First-principles data

Within HSE06, B4AlP3As2 [Imm2] is found to have a calculated bandgap energy of 1.31 eV.
The (010) face of ordered In0.6Al0.4P [Cm] (8.1 Å film) was studied in HSEsol, where its calculated bandgap energy equals 2.06 eV. When In0.6Al0.4P (alloy, P63mc) is measured, the band gap is 2.23 eV (nanostructure, 300 K, photoluminescence).
The (001) face of Mg2Au9 [C2/m] (12.4 Å film) was studied in HSE06, where its calculated bandgap energy equals 0.00 eV.
Within HSEsol, the (001) face of InTaO4 [C2/m] (13.2 Å film) is found to have a calculated bandgap energy of 3.91 eV.